Simulation summary

GeHgN2 [No. 33]
functional: r²SCANh
calculated least direct gap: 1.09 eV
density: 9.35 g/cm³
energy above competing phases: 392 meV/atom

calcium azide [No. 70]
functional: r²SCANh
volume: 13 Å³/atom

Au2PtSn4 [No. 12]
functional: r²SCAN+rVV10
density: 11.10 g/cm³
energy above competing phases: 6 meV/atom
cohesive energy: 4.21 eV/atom
states at Fermi level: 0.33 per eV per atom

iron diboride [No. 62]
functional: AMSET without the carriers' screening of phonons (r²SCAN's bands fitted to HSE06's, with spin-orbit coupling)
mobility of holes at 900 K by AMSET: 11 cm²/(V s)
peak power factor with holes at 900 K by AMSET: 97.1 μW/(cm K²)
Seebeck coefficient with 10¹⁹ holes per cm³ at 900 K by AMSET: 644 μV/K
peak figure of merit with holes at 900 K for an assumed lattice: 3.30
mobility of holes at 900 K by AMSET along the second-best axis: 14 cm²/(V s)
rate at which polar phonons scatter holes in the pure crystal at 900 K: 64.8 per ps

Y2Ru5Ga9 [I4/mmm]
functional: r²SCAN, intrinsic part, bands filled at 300 K
spin Hall conductivity in r2SCAN with the spin along its own flow: 11 ħ/e S/cm
spin Hall conductivity in r2SCAN: 22 ħ/e S/cm

Cs3S3Sb [No. 198]
functional: r²SCAN+rVV10
lowest optical vibration at Γ: 27 cm⁻¹
highest vibration at Γ, with the longitudinal shift: 342 cm⁻¹
mean frequency of the polar vibrations: 47 cm⁻¹

rutile titanium dioxide
functional: r²SCAN+rVV10
volume: 10 Å³/atom
experiment: volume = 10.41 Å³/atom (diffraction)

Cd2InNaTe4 (110) [No. 121]
functional: r2SCAN
surface energy: 0.3 J/m2